Computed values

| Formula | Space group | expt. | Method | Remark | Result |
|---|---|---|---|---|---|
| Li4NiTiO6 | #5 | - | r²SCAN+U | - | electron density of states mass 6.8 m_e; effective density of conduction states at 300 K 4.4e+20 per cm³; distance to the next conduction band 0.13 eV; hole mass 2.5 m_e; hole density of states mass 3.3 m_e; effective density of valence states at 300 K 1.5e+20 per cm³ |
| CuGaTe2 | #156 | CuGaTe2 (I-42d): longitudinal speed of sound 3.817 km/s, transverse speed of sound 2.12 km/s (by ultrasonic pulses), mean speed of sound 2.364 km/s (polycrystal, 295 K, ultrasonic pulse-echo); CuGaTe2 (chalcopyrite, I-42d): Debye temperature 226 K (calorimetric, 0 K value, low-temperature specific heat) | r²SCAN+rVV10 | metallic, and in good metals electrons carry most of the heat | bulk over shear modulus 2.60; longitudinal sound speed 3.72 km/s; transverse sound speed 1.87 km/s; mean sound speed 2.10 km/s; Debye temperature 208 K; minimum lattice thermal conductivity 0.46 W/(m K) |
| Zr6Sb2N | #12 | - | DFT (r2SCAN) | - | interband ε2 (0.5 eV) 51; interband ε2 (0.75 eV) 32; interband ε2 (1 eV) 27; interband ε2 (1.25 eV) 26; interband ε2 (1.5 eV) 27; interband ε2 (2 eV) 22 |
| MnNi5Rh4 | #12 | - | DFT (r2SCAN) | - | volume 12 Å³ per atom |
| Mg5Pd4Ag | #123 | - | DFT (r2SCAN) | - | states at the Fermi level 0.34 per eV per atom |
| Zr4CoCu3 | #25 | - | DFT (r2SCAN) | - | nearest neighbours (Cu–Cu) 2.57 Å; nearest neighbours (Co–Cu) 2.63 Å; nearest neighbours (Zr–Co) 2.70 Å; nearest neighbours (Zr–Cu) 2.71 Å |
| Sr3S2I2 | #12 | - | r²SCAN+rVV10 | - | mean Bader basin volume (Sr) 19.8 Å³; mean Bader basin volume (S) 39.3 Å³; mean Bader basin volume (I) 53.6 Å³ |
| Fe2Ni21B6 | Fm-3m | - | r²SCAN+SOC | - | orbital moments (spins along a, Fe) 0.050 μB |
| Pd5Si2 | C2/c | - | DFT (r2SCAN) | - | elastic constant (C44) 44.7 GPa; elastic constant (C55) 41.6 GPa; elastic constant (C66) 44.1 GPa; elastic constant (C15) 25.9 GPa; elastic constant (C25) 9.6 GPa; elastic constant (C35) 0.6 GPa |
| InS | #160 | InS (Pnnm): formation enthalpy -138.1 kJ/mol, or -0.7157 eV/atom (298.15 K) | DFT (r2SCAN) | - | formation energy -0.6 eV per atom |
| CeCo4B4 | P42/nmc | - | DFT (r2SCAN) | - | elastic constant (C11) 428 GPa; elastic constant (C12) 142 GPa; elastic constant (C13) 121 GPa; elastic constant (C33) 453 GPa; elastic constant (C44) 63.5 GPa; elastic constant (C66) 141 GPa |
| Sc2CuAg | #123 | - | DFT (r2SCAN) | - | mean interband ε2 from 800 to 2500 nm 24 |
| TiV2Si2 | #127 | - | DFT (r2SCAN) | metallic, and in good metals electrons carry most of the heat | electronic thermal conductivity by Wiedemann Franz at 300 K 17 W/(m K); bulk over shear modulus 1.46; longitudinal sound speed 8.38 km/s; transverse sound speed 5.02 km/s; mean sound speed 5.55 km/s; Debye temperature 693 K; minimum lattice thermal conductivity 1.8 W/(m K) |
| Nb2CuSb3 | #115 | - | DFT (r2SCAN) | metallic, and in good metals electrons carry most of the heat | bulk over shear modulus 1.62; longitudinal sound speed 5.22 km/s; transverse sound speed 3.04 km/s; mean sound speed 3.37 km/s; Debye temperature 371 K; minimum lattice thermal conductivity 0.86 W/(m K) |
| CuScW2O8 | #15 | - | r²SCAN shifted to the HSE06 gap | - | refractive index at 589 nm (at 33° from c) 3.03; refractive index at 589 nm (along b) 3.19; refractive index at 589 nm (at 34° from a) 3.77 |
| Ti4PSe5 | #12 | - | DFT (r2SCAN) | - | electrons per atom (filled shells, Ti 3d) 2.8; band centre from the Fermi level (filled shells, Ti 3d) -2.83 eV; electrons per atom (filled shells, P 3p) 3.9; band centre from the Fermi level (filled shells, P 3p) -4.35 eV; electrons per atom (filled shells, Se 4p) 4.5; band centre from the Fermi level (filled shells, Se 4p) -3.29 eV |
| Hf2MnPd | #123 | - | DFT (r2SCAN) | - | states at the Fermi level 0.53 per eV per atom |
| LiMo2O5(AsO4) | #59 | - | DFT (r2SCAN) | - | shear modulus 23.3 GPa; Young's modulus 61.6 GPa; Poisson ratio 0.32; density 3.77 g/cm³; hydrostatic bulk modulus 55.5 GPa; universal anisotropy index 2.4 |
| Sc2TiCo3 | Cmmm | - | DFT (r2SCAN) | - | permittivity at 633 nm (ε1) 13; permittivity at 633 nm (ε2) 18 |
| La6Rh2IrPt | #146 | - | DFT (r2SCAN) | - | volume 30 Å³ per atom |
| CaYPdAu | #216 | - | DFT (r2SCAN) | - | interband ε2 (0.5 eV) 30; interband ε2 (0.75 eV) 7.5; interband ε2 (1 eV) 3.7; interband ε2 (1.25 eV) 3.3; interband ε2 (1.5 eV) 6.3; interband ε2 (2 eV) 8.3 |
| Ta2WFe | #123 | - | DFT (r2SCAN) | - | elastic constant (C11) 352 GPa; elastic constant (C12) 163 GPa; elastic constant (C13) 152 GPa; elastic constant (C33) 372 GPa; elastic constant (C44) 70.9 GPa; elastic constant (C66) 58.3 GPa |
| SrPt5Ga3 | Cmcm | - | DFT (r2SCAN) | - | permittivity at 633 nm (ε1) -4.0; permittivity at 633 nm (ε2) 19 |
| C21H40N8O11 | P1 | - | r²SCAN+rVV10 | - | nearest neighbours (H–O) 0.97 Å; nearest neighbours (H–N) 1.01 Å; nearest neighbours (C–H) 1.09 Å; nearest neighbours (C–O) 1.23 Å; nearest neighbours (C–N) 1.32 Å |
| Mn3RuS6 | #148 | - | hybrid DFT (HSE06) | - | calculated gap of one spin 2.00 eV |
| Sc3Al2 | #136 | - | DFT (r2SCAN) | - | formation energy -0.4 eV per atom |
| C6H11NO3S | C2 | - | r²SCAN+rVV10 | - | electrons per atom (filled shells, N 2p) 3.9; band centre from the valence band top (filled shells, N 2p) -5.71 eV; electrons per atom (filled shells, S 3p) 4.0; band centre from the valence band top (filled shells, S 3p) -2.21 eV |
| LaZrPd2 | #123 | - | DFT (r2SCAN) | - | absorption of a small sphere in water (400 to 700 nm) 20 μm²/μm³; absorption of a small sphere in water (700 to 1350 nm) 7.3 μm²/μm³ |
| HfTa2B4 | #71 | - | DFT (r2SCAN) | - | electrons per atom (filled shells, Hf 5d) 3.1; band centre from the Fermi level (filled shells, Hf 5d) -4.39 eV; electrons per atom (filled shells, Ta 5d) 3.9; band centre from the Fermi level (filled shells, Ta 5d) -3.48 eV; electrons per atom (filled shells, B 2p) 2.5; band centre from the Fermi level (filled shells, B 2p) -5.09 eV |
| VS2 | R-3m | - | r²SCAN+rVV10 | - | interband ε2 (3 eV) 5.5; interband ε2 (5 eV) 10 |
| K2CaCdBi2 | #72 | - | r²SCAN+rVV10 | - | quadrupole coupling size (Ca) 1.12 MHz; highest NQR line (Ca) 0.228 MHz; field gradient Vzz (Cd) -2.88 ×10²¹ V/m²; field gradient's asymmetry (Cd) 0.71; field gradient Vzz (Bi) -44.1 ×10²¹ V/m²; field gradient's asymmetry (Bi) 0.66 |
| RbMnZrF7 | #63 | - | r²SCAN+U shifted to the HSE06 gap | - | refractive index at long wavelengths 1.50; electronic permittivity 2.25; refractive index at 589 nm 1.51; birefringence at long wavelengths 0.007; birefringence at 589 nm 0.007; Abbe number 76 |